{"formula": "hexagonal rhodium", "sg": "P6_3/mmc", "case": "+2% biaxial strain in the (0001) plane", "xc": "GGA-PBEsol", "DOS within ~0.2 eV of EF [states/eV per atom]": 1.540, "average Fermi velocity [10⁵ m/s]": 3.933, "Drude plasma energy ħω_p averaged over directions [eV]": 7.817, "ħω_p,ab [eV]": 7.843, "unscreened plasma frequency along c [eV]": 7.766, "product of resistivity and electron mean free path, averaged over directions [10⁻¹⁶ Ω m²]": 4.067, "measured": "Rh (Fm-3m): product of resistivity and mean free path 4.5 10⁻¹⁶ Ω m² (film, by Fuchs' model, Fuchs-Sondheimer fit of resistivity against thickness); unstrained Rh (Fm-3m): plasma energy 4.16 eV (from infrared Drude fit, optical), plasma energy 5.19 eV (from infrared Drude fit, optical)"}
{"formula": "La2NbAsO8", "sg": "I-4m2", "xc": "MS-PBEl", "ΔEf [eV/atom]": -2.75}
{"formula": "tetragonal CoRh2Zn", "sg": "P4/mmm", "xc": "GGA-PBEsol", "νH": 0.360, "aggregate compressional wave velocity VP [km/s]": 5.257, "transverse elastic wave velocity in the polycrystal [km/s]": 2.456, "Debye temperature from elastic constants [K]": 351.9}
{"formula": "Rb4Br3I", "sg": "Cmmm", "xc": "GGA-PBEsol", "volume [Å³ per atom]": 42.2}
{"formula": "MgLaScCd", "sg": "F-43m", "xc": "HSE", "theoretical E_gap [eV]": 0.00}
{"formula": "BN", "sg": "Fmm2", "xc": "DD-PBE0", "theoretical direct band gap [eV]": 6.581, "measured": "BN (hexagonal (h-BN), P63/mmc): smallest direct gap 6.45 eV (film, doped, 300 K, photocurrent excitation spectroscopy)"}
{"formula": "trigonal NbWMo", "sg": "P3m1", "xc": "HSE", "ΔEf [eV/atom]": -0.08}
{"formula": "tetragonal Li3BiS4", "sg": "I-42m", "xc": "HSE", "theoretical E_gap [eV]": 2.11}